[optB88-vdW] AgAuS (space group P1), P1 order with 62% unlike pairs: theoretical electronic band gap = 1.4 eV
[r2SCAN0] Sr3Mg2Li2As4 (space group P-3m1): theoretical electronic band gap = 2.6 eV
[HSEsol] Cu2SnP2 (space group P-3m1, No. 164): theoretical electronic band gap = 0.0 eV
[HSE] 21H-silicon carbide (space group P3m1, No. 156): theoretical electronic band gap = 2.5 eV [experiment: SiC (6-layer polytype, P63mc): band gap 3.02 eV (an indirect gap, less the exciton's binding energy, at 4.2 K, by photoluminescence)]